Computed values

PBEsol run on CdS4Zn3 (P-43m) finished: a = 5.476 Å
HSEsol run on GeSi5 (Imm2), (1 0 0) surface, 7.8-Å-thick slab passivated with hydrogen finished: EA = 3.32 eV
PBEsol run on PbSc2Zn (P4/mmm), (1 1 0) surface, 7.4 Å thick layer finished: γ_surf = 1.00 J/m2
LDA run on C (Fd-3m) finished: calculated largest gap near E_F = 4.268 eV, calculated occupied-unoccupied gap = 4.268 eV; vs measured: band gap = 5.45 eV (diamond, 298 K)
PBEsol run on Cd2SeTe (P3m1), (11-20) surface, 4.4 Å thick layer finished: EA = 3.52 eV
PBE run on Hf2S5Se3Zr2, atomically thin sheet finished: avg. NN distance r_NN = 2.588 Å, thickness between the outermost atoms = 3.258 Å, a = 7.420 Å, unit-cell parameter b = 12.84 Å, mean interatomic distance between selenium and its 3 nearest neighbouring atoms = 2.694 Å, mean interatomic distance between sulfur and its 3 nearest neighbouring atoms = 2.566 Å
PBEsol run on Al3Ga2In3N5P3 (Cm) finished: E_mix (ref. In3Ga2Al3P8 and In3Ga2Al3N8, both Cm) = 207.2 meV/atom
r2SCAN run on Ge6Si5Sn (C2) finished: a = 12.60 Å, unit-cell parameter b = 5.637 Å, lattice parameter c = 7.965 Å
PBE run on Hf3S4Se2, phosphorus at the sulfur position (PS) (site 3 of 4) in a sheet, 1 in every 12 substituted finished: work function φ = 6.18 eV
PBEsol run on In2GeSiO7 (Cm), Mg substituting for In, 16.7% Mg finished: a = 6.493 Å, unit-cell parameter b = 8.815 Å, lattice parameter c = 4.868 Å, doped-site bond distance d_avg, averaged over the 6 nearest neighbours = 2.109 Å, volume change per atom = -0.810 %
MACE-MPA-0 (machine-learned potential) run on O4TiZr (Pmc21), nitrogen at the oxygen position (NO) (next to 1 Ti and 2 Zr), 1 in every 16 substituted (remark: doubtful) finished: substitution energy = 4.59 eV
SevenNet-0 (machine-learned potential) run on CGe3Si3Sn (Cm), (0 1 0) surface, 7.7 Å thick layer finished: γ_surf = 0.68 J/m2
PBEsol run on AlNb6Sb (Pm-3), neutral niobium antisite on the antimony site (NbSb), 32-atom cell, μ_i = μ_i(pure element) (remark: doubtful: it includes the strain energy of another functional's geometry) finished: formation energy E_f = 0.62 eV
optB88-vdW run on C3Ge2Si5 (Imm2) finished: near-Fermi-level density of states (DOS, window half-width ≈ 0.4 eV) = 0.149 states/eV per atom
revPBE run on AlMgO4Sc (R3m) (remark: doubtful: it includes the strain energy of another functional's geometry) finished: heat of formation = -2.98 eV atom⁻¹
PBE run on KCl, (110) film, about 8 Å thick, with Rb for the outermost K finished: ionization energy = 5.29 eV
r2SCAN run on Al12Ta (Im-3), (0 0 1) surface, 11.5 Å thick layer (remark: doubtful: it includes the strain energy of another functional's geometry) finished: γ_surf = 1.12 J/m2
PBEsol run on wurtzite InSb, (10-10) surface, 15.9 Å thick layer finished: ionization energy = 4.51 eV; vs measured: InSb (F-43m): ionisation energy = 4.8 eV (sum of gap and electron affinity)
WC run on Al6S2SeTe3, atomically thin sheet (remark: doubtful) finished: ionization energy = 4.97 eV
PW91 run on YInN2 (P4/mmm), (110) surface, 7.2 Å film (remark: doubtful: it includes the strain energy of another functional's geometry) finished: γ_surf = 0.77 J/m2
PBEsol run on HfMnGe (P-62m), (10-10) surface, 11.3 Å film finished: net magnetization = 0.70 μ_B/atom
r2SCAN run on Co2Mn3Ni7 (P2/m), neutral nickel vacancy (VNi) (site 2 of 5), 24-atom cell, μ_i = μ_i(pure element) finished: formation energy E_f = 1.98 eV
PBEsol run on Sn, (001)-oriented film, t ≈ 9 Å, outermost Sn atoms replaced with As finished: work function φ = 4.31 eV
SCAN run on CdMoO6Te (P-421m), atomically thin sheet, 1 monolayer finished: ionization energy = 8.33 eV
PBE run on Fe3CoNi2 (Pmmm), (110) surface, 8.2 Å film finished: net magnetization = 1.86 μ_B/atom
PBEsol run on S7SeW4, neutral sulfur vacancy (VS) (site 1 of 3) in a sheet, periodic cell with 36 atoms finished: thickness between the outermost atoms = 3.395 Å, average outward relaxation of the first-neighbor shell around the defect = -0.025 Å, largest atomic shift in the host crystal = 0.094 Å
r2SCAN run on PtRu (P4/mmm), iridium at the ruthenium position (IrRu), doped at 1 in 16, biaxially strained by -1.6% in the (001) plane finished: near-Fermi-level density of states (DOS, window half-width ≈ 0.4 eV) = 1.242 states/eV per atom
LDA run on L12 AuPd3 (Pm-3m) finished: calculated bandgap = 0.00 eV
r2SCAN+D4 run on Al2O3 (R-3), (11-20) surface, 4.8 Å thick layer finished: ionization energy = 7.32 eV
HSE06 run on montroydite (HgO) (Pnma), neutral O vacancy, 32-atom cell finished: calculated largest gap near E_F = 2.548 eV, calculated occupied-unoccupied gap = 2.548 eV; vs measured: undoped HgO (Pnma): band gap = 2.19 eV (powder, photoconductivity)
PBE run on MgSe2Zn (P3m1), arsenic at the selenium position (AsSe) (next to 1 Mg and 3 Zn), 1 in every 18 substituted (remark: doubtful) finished: total spin moment per cell = 0.310 Bohr magnetons, maximum atom-resolved spin moment = 0.059 Bohr magnetons
r2SCAN run on LaLuO3 (P21/m) (remark: doubtful) finished: directionally averaged hole effective mass (harmonic mean) = 5.328 m_e